Computed values

the (001) orthorhombic barium dihydride surface (film 15.5 angstroms in thickness) was studied in GGA-PBEsol, where its separation of the film's two opposite outermost atomic planes equals 13.68 Å and its separation of the closest pair of atoms equals 2.546 Å.
Within GGA-PBEsol, the (11-20) surface of PbS (P63mc) (4.1 Å film) is found to have a CBM depth below vacuum of 3.3 eV. In experiments on PbS (Fm-3m), the electron affinity is 4.6 eV (300 K).
Within GGA-PBEsol, γ-dimagnesium silicate is found to have a longitudinal wave speed cL in a polycrystal of 9.838 km s⁻¹, a speed of sound (shear waves, polycrystal) of 5.794 km s⁻¹ and a θD from the mean sound velocity of 905.5 K. Measurements on Mg2SiO4 (Fd-3m) find a longitudinal speed of sound of 9.86 km/s (polycrystal, ultrasonic interferometry), a transverse speed of sound of 5.78 km/s (polycrystal, ultrasonic interferometry) and a Debye temperature of 1019 K (spinel, calorimetric, Debye fit to Cp, 350-700 K, differential scanning calorimetry).
Within GGA-PBEsol, rutile ZnF2 (P42/mnm) is found to have a highest Γ-point phonon frequency of the simulation cell of 504.0 cm⁻¹.
Within GGA-PBEsol, the (101) tetragonal BeTa2 surface (#140) (film 7.5 angstroms in thickness) is found to have a surface energy γ of 3.1 J/m².
A sheet of monoclinic InSe (C2/m) (1 layer) was studied in PBE+D3(BJ), where its VBM depth below vacuum equals 5.4 eV.
Mn substituting for Co (6-fold site) in Co9S8 (Fm-3m) (1 in 18) was studied in LDA (remark: doubtful: it includes the strain energy of another functional's geometry), where its substitution energy equals 0.1 eV.
Within LDA, a (11-20) thin film of PdAu (film thickness ~8 Å, {110}-oriented with respect to the parent cubic axes, Pt in place of the outermost Pd) is found to have a N(E) within ~0.2 eV of EF of 1.073 states/eV per atom.
Within LDA, phosphorus substituting for germanium in tetragonal Ge2SiC (#115) (1 of 16 replaced) is found to have a N(E) within ~0.4 eV of EF of 0.129 states/eV per atom.
A 2D slab of monoclinic WMoO6 (#6) (thickness 1 layer) was studied in rVV10 (remark: doubtful), where its CBM depth below vacuum equals 7.0 eV.
Nitrogen substituting for oxygen (site 3 of 3) in orthorhombic chromic anhydride (#40) (1 of 24 replaced) was studied in rVV10, where its substitution energy equals 4.4 eV.
A 2D slab of rhombohedral Sn3Se5S (#146) (2-layer stack) was studied in r2SCAN+D3(BJ) (remark: doubtful), where its VBM depth below vacuum equals 6.4 eV.
The neutral platinum vacancy in orthorhombic platinum monosilicide (#62) (32 atoms/cell) was studied in GGA-PBE, where its N(E) within ~0.4 eV of EF equals 0.263 states/eV per atom.
the (110) tetragonal GeSiO4 surface (#109) (film 4.3 angstroms in thickness) was studied in GGA-PBEsol, where its surface energy γ equals 1.0 J/m².
Within MACE-MPA-0 (machine-learned potential), monoclinic Sn5Sb (#8) is found to have a ΔHf of 0.0 eV per atom.
the (11-20) rhombohedral AgAuCd2Sb2 surface (#160) (film 9.4 angstroms in thickness) was studied in GGA-PBE, where its mean nearest-neighbour (NN) spacing equals 2.842 Å, its separation of the film's two opposite outermost atomic planes equals 7.218 Å and its separation of the closest pair of atoms equals 2.795 Å.